Calculated properties

With BEEF-vdW, we obtain for a substitutional Zn impurity at the Cu site in Al2CuNiPt2Ti2 in P-4m2 (1-in-4 replacement) a density of states within about 0.4 eV of the Fermi energy of 0.599 states/eV per atom.

Calculations on N substituting for O in Ba2HfFeO6 in Fm-3m (1 in 18) with HSE06 hybrid DFT yield a density of states within about 0.4 eV of the Fermi energy of 0.000 states/eV per atom, a total magnetization of the cell of 7 μ_B and a maximum local spin moment of 2.027 μ_B.

Calculations on neutral antisite Ir on the Ni sublattice (site 6 of 7) in GaIrNi14 in Amm2 (48-atom supercell, elemental reference states) with PET-OMat-S (machine-learned potential) yield an E_f of 0.39 eV.

With DFT (PBEsol), we obtain for Au2BiSn in Pmmn (remark: without LO-TO splitting) a top zone-centre optical mode of 168 1/cm.

With HSE06 hybrid DFT, we obtain for P substituting for N (site 1 of 4) in Al2B5N7 in C2 (7.14% P) a theoretical largest spacing between adjacent energy levels near the Fermi level of 3.986 eV and a theoretical E_gap (HOMO-LUMO) of 3.986 eV.

Calculations on a substitutional Mn impurity at the Sc site in NiAs-type ScTe (1-in-18 replacement) with HISS yield a density of states within about 0.4 eV of the Fermi energy of 0.040 states/eV per atom, a DOS spin polarization near E_F of -0.65 % and a maximum local spin moment of 4.670 μ_B.

Calculations on a substitutional Mo impurity at the W site in S2Se2TaW in P3m1 (1-in-4 replacement) with TPSS (remark: doubtful: it includes the strain energy of another functional's geometry) yield a ΔE_sub of -0.33 eV.

With HSE06 hybrid DFT, we obtain for a neutral C vacancy in CHfRuW in P-6m2 (cell size N_atoms = 32) a density of states within about 0.4 eV of the Fermi energy of 0.461 states/eV per atom.

Calculations on a (110) slab of Cs2F6GaRb in Fm-3m (9.7 Å slab) with r2SCAN meta-GGA yield an ionization potential (IP) of 7.39 eV.

Calculations on a substitutional O impurity at the S site in a sheet of S2Sn (1-in-24 replacement) with r2SCAN meta-GGA yield a lattice parameter a of 3.646 Å, a thickness excluding van der Waals radii of 3.056 Å, an average distance from the impurity site to the 3 nearest atoms of 2.158 Å and an areal strain based on area per atom of -1.238 %.

With HSE06 hybrid DFT, we obtain for a (001) film of GdP (~8 Å thick, outermost Gd replaced by La) a theoretical VBM–CBM gap of 0.00 eV.

With DFT (PBEsol), we obtain for AsLaPdRhSb in P4/nmm a density of states within about 0.4 eV of the Fermi energy of 0.439 states/eV per atom.

Calculations on BGe11N16 in P1 with r2SCAN+D3(BJ)-ATM yield a maximum local spin moment of 0.279 μ_B.

Calculations on a (100) slab of Ge2La2OY2 in I4/mmm (4.5 Å slab) with HISS yield a density of states within about 0.2 eV of the Fermi energy of 0.673 states/eV per atom.

With SCAN+rVV10, we obtain for a (100) slab of C2MoU in Pnma (11.2 Å slab) a work function of 3.84 eV.

With r2SCAN meta-GGA, we obtain for a neutral Ta vacancy in TaV2 in P63/mmc (36-atom cell, Ta-rich) an E_f of 6.48 eV.

With DFT (PBEsol), we obtain for the (110) surface of Ti4FePd3 in P4/mmm (8.0 Å film) a work function of 4.19 eV.

With r2SCAN meta-GGA, we obtain for CdGaPd6 in P-6m2 a ΔE_f of -0.35 eV per atom.

With mBEEF, we obtain for CeInPt in P-62m (remark: doubtful: the average over energy may be far from the value at the Fermi level itself, and can even change the other way) a density of states within about 0.4 eV of the Fermi energy of 3.183 states/eV per atom.

Calculations on As substituting for P (site 2 of 2) in B2PSb in R3m (1 in 18) with r2SCAN+SOC yield a theoretical largest spacing between adjacent energy levels near the Fermi level of 0.374 eV and a theoretical E_gap (HOMO-LUMO) of 0.374 eV.

Calculations on Cu2Pt3 in P4/m with MEAM (force field) yield a Hill-averaged shear modulus G_H of 51.50 GPa, an E_VRH of 142.7 GPa, a second-order elastic constant C11 of 284.9 GPa, a second-order elastic constant C12 of 192.5 GPa, a second-order elastic constant C13 of 182.3 GPa and a second-order elastic constant C33 of 221.1 GPa.

Calculations on a (100) slab of ordered In0.2Al0.8N in I-4 (3.5 Å slab) with HISS yield a theoretical direct band gap of 1.987 eV. As measured, In0.2Al0.8N (alloy, P63mc) has a band gap of 4.24 eV (film, along c, 300 K, spectroscopic ellipsometry).

With vdW-DF2, we obtain for BePbSb2 in I-42d a mean atomic volume of 32.6 Å3/atom.

Calculations on Sb2Sc3Te in C2/m with r2SCAN meta-GGA yield a theoretical VBM–CBM gap of 0.00 eV.